crystal  symmetry  system  theory  remark  result  measured
monoclinic ordered GaSbSe$_{1.5}$Te$_{1.5}$  P2/m  -  DFT-LDA  -  mean density of states in a window of roughly ±0.2 eV centred on E$_{F}$ 0.371 states/eV per atom  -
orthorhombic Ga$_{2}$AlN$_{3}$  F222  -  GGA-PBEsol  -  cell volume per atom 11.1 Å³ per atom  -
Cu4O3  I41/amd  -1.5% uniaxial strain along [100]  GGA-PBEsol  doubtful  cell volume per atom 11.7 Å³ per atom  unstrained Cu4O3 (I41/amd): volume = 12.09 Å³/atom (diffraction)
rhombohedral PuAl$_{3}$  R$\bar{3}$m  uniaxial strain ∥ [11$\bar{2}$0]: +3.6%  HSE  not the ground state  mean density of states in a window of roughly ±0.4 eV centred on E$_{F}$ 0.318 states/eV per atom; spin polarization near the Fermi level -4.77 %; largest single-site spin moment (m$_{max}$) 4.740 μB  -
tetragonal SrCu$_{6}$As$_{2}$  P4/mmm  -  r²SCAN  -  heat of formation -0.32 eV atom⁻¹  -
CeRu2As2  I4/mmm  +1% biaxial strain in the (001) plane  PBEsol+SOC  -  calculated electronic band gap 0.00 eV  -
Ti7Te  Fm-3m  -  GGA-PBEsol  -  polycrystalline Poisson's ratio ν (Hill average) 0.349  -
tetragonal CsBe$_{4}$As$_{3}$  P4/mmm  +3% [001] uniaxial strain, lateral dimensions fixed  mBEEF  -  calculated electronic band gap 1.06 eV  -
In5C3P  P63mc  -  r²SCAN  -  density 6.316 g/cm³; average nearest-neighbor distance ⟨d$_{NN}$⟩ 2.303 Å; lattice parameter a 3.824 Å; c-axis length 26.61 Å; average distance from the P site to its 4 nearest neighbors 2.486 Å  -
orthorhombic KPbBr$_{3}$  Pnma  -  r²SCAN  -  cell volume per atom 33.6 Å³ per atom  -
triclinic CH$_{3}$N$_{3}$O$_{2}$S  P$\bar{1}$  -  r²SCAN  doubtful: it includes the strain energy of another functional's geometry  heat of formation -0.19 eV atom⁻¹  -
β-GaSe  P63/mmc  +1% uniaxial strain along [0001], other dimensions held  SevenNet-0+D3(BJ) (machine-learned potential)  -  strain energy 0.317 meV per atom; axial stress under uniaxial loading (tensile positive) 0.395 GPa  -